- GaAl3As4 in P-43m: DFT (r2SCAN) ΔH_f -0.58 eV per atom
- Rb2ScCuP2 in P-4m2: r2SCAN+rVV10 ΔH_f -0.79 eV per atom
- CaNdSc4O8 in P21/c: DFT (r2SCAN) ΔH_f -3.63 eV per atom
- Ti5CuSb3 in P63/mcm: DFT (r2SCAN) ΔH_f -0.55 eV per atom
- Zn4P2BrCl in I-42m: r2SCAN+rVV10 ΔH_f -0.60 eV per atom
- ErScBi2 in P-3m1: r2SCAN+rVV10 ΔH_f -0.94 eV per atom
- Na2SeO4 in Fddd: r2SCAN+rVV10 ΔH_f -1.53 eV per atom; vs experiment: Na2SeO4 (rhombic, Fddd): formation enthalpy -1101 kJ/mol (298 K)
- antiperovskite Co3AlC: DFT (r2SCAN) ΔH_f -0.10 eV per atom
- PbSnCl2F4 in Cm: r2SCAN+rVV10 ΔH_f -2.25 eV per atom
- V3WRe4OsAl in I4/mmm: DFT (r2SCAN) ΔH_f -0.34 eV per atom
- Ta7Te4Se9 in R3: r2SCAN+rVV10 ΔH_f -0.76 eV per atom
- (CH4)3(S6) in P1, no spin: r2SCAN+rVV10 ΔH_f -0.17 eV per atom
- Sb2TeSe2 in R3m: r2SCAN+rVV10 ΔH_f -0.23 eV per atom
- chalcopyrite InGaSb2: r2SCAN+rVV10 ΔH_f -0.20 eV per atom
- Mg4TeSe2S in Pmm2: r2SCAN+rVV10 ΔH_f -1.37 eV per atom
- Na26ScNb7O32 in P1: DFT (r2SCAN) ΔH_f -2.35 eV per atom
- TiTe2O6 in C2: hybrid DFT (HSE06) ΔH_f -1.63 eV per atom
- Ga2ZrSe4 in R3m: hybrid DFT (HSE06) ΔH_f -0.92 eV per atom
- Na3Ag3As2 in R-3m: hybrid DFT (HSE06) ΔH_f -0.32 eV per atom
- Li8Ag31AuF40 in P1: DFT (r2SCAN) ΔH_f -1.53 eV per atom
- K2Ba5Mg4Mn8As12 in I4/mmm: r2SCAN+rVV10 ΔH_f -0.97 eV per atom
- GdAg9Au17 in Cm: DFT (r2SCAN) ΔH_f -0.13 eV per atom
- KHf20Ta6C24Se4 in Pm: DFT (r2SCAN) ΔH_f -1.05 eV per atom
- Ca6Sb(BO3)2As in P-3m1: DFT (r2SCAN) ΔH_f -2.62 eV per atom
- MgIn2Se2S2 in Imma: r2SCAN+rVV10 ΔH_f -0.96 eV per atom
- ScAu2Ga in Cmcm: DFT (r2SCAN) ΔH_f -0.66 eV per atom
- Ruddlesden-Popper Sr2TiO4: DFT (r2SCAN) ΔH_f -3.35 eV per atom; vs experiment: formation enthalpy -3.387 eV/atom (298 K, Kubaschewski's thermochemical tables)
- Re2B3 in P63/mmc: DFT (r2SCAN) ΔH_f -0.41 eV per atom
- V2W in P-3m1: DFT (r2SCAN) ΔH_f -0.06 eV per atom
- MoSi2P4 in R3m: DFT (r2SCAN) ΔH_f -0.36 eV per atom
- delafossite CuCoO2: r2SCAN+U ΔH_f -1.06 eV per atom
- BaZn2B3As2N3 in P321: DFT (r2SCAN) ΔH_f -1.03 eV per atom